Simulation summary

When Ba [Im-3m] is calculated with r2SCAN+rVV10, the formation energy is 0.00 eV per atom.
We ran r2SCAN+U on brannerite-type ZnV$_2$O$_6$ and found that its calculated band gap E$_g$ is 2.64 eV. Experiment gives it a band gap of 2.09 eV (powder, diffuse reflectance).
We ran r2SCAN on a (120)-oriented O6 W1 Y2 surface [P2$_1$2$_1$2$_1$] and found that its ionisation energy is 6.28 eV.
We ran r2SCAN+rVV10 on a (111)-oriented Ca2 Cd1 Mg1 S4 surface [P2/m] and found that its γ$_{surf}$ is 0.58 J/m^2.
We ran r2SCAN on Ag8 In3 O6 [P-3] and found that its volume per atom is 14.6 Å³/atom.
We ran r2SCAN on Ba5 F2 O11 Sc2 Sn2 [I4/mmm] and found that its volume per atom is 15.1 Å³/atom.
We ran r2SCAN on triclinic Mg$_2$V$_2$O$_7$ and found that its ε$_∞$ (r2SCAN) is 3.76.
When Zr4W3Re5 [R-3m] is calculated with r2SCAN, the formation energy is -0.31 eV per atom.